Simulation summary

GGA-PBEsol run on cubic Np (space group Im3̄m) finished: bulk modulus = 205 GPa [experiment: Np (Pnma): bulk modulus 117 GPa (polycrystal, 298 K, ultrasonic pulse overlap)]
r²SCAN run on monoclinic Ga₆AlInAs₇Sb (space group Cm), -1.5% uniaxial strain along [001] finished: unit-cell parameter a = 13.45 Å, unit-cell parameter b = 8.198 Å, cell parameter along the c axis = 6.953 Å, D_calc = 5.228 g/cc, average nearest-neighbor distance = 2.468 Å, shortest Sb nearest-neighbour distance = 2.586 Å
GGA-PBEsol run on In2Ti2O7 (space group C2/m) finished: modulus of rigidity (Hill average) = 42.80 GPa, E_VRH = 116.1 GPa, ν_VRH = 0.356, polycrystalline longitudinal sound velocity = 6.306 km/s, transverse acoustic velocity v_T in polycrystalline form = 2.980 km/s
r²SCAN run on orthorhombic Y₄GeBiSe₂ (space group Cmmm) finished: D_calc = 6.271 g/cc, average nearest-neighbor distance = 2.913 Å
PET-OMat-S (machine-learned potential) run on Pb5CdSe6 (space group C2/m) finished: modulus of rigidity (Hill average) = 21.03 GPa, E_VRH = 54.99 GPa, ν_VRH = 0.307, polycrystalline longitudinal sound velocity = 3.123 km/s, transverse acoustic velocity v_T in polycrystalline form = 1.647 km/s, elastic-constant Debye temperature T_D = 178.5 K
DFT-LDA run on Heusler DyPd₂Pb finished: magnetic moment per atom = 1.3 μB/atom
HSE run on hexagonal VTe₂ (space group P6₃mc), +2.25% biaxial strain in the (0001) plane, other dimensions held (remark: doubtful) finished: magnetic moment per atom = 0.5 μB/atom
HSE run on K5CuAs2 (space group R-3m) finished: mean atomic volume = 31 Å^3/atom [experiment: K5CuAs2 (P63/mmc): volume 29.38 Å³/atom (diffraction)]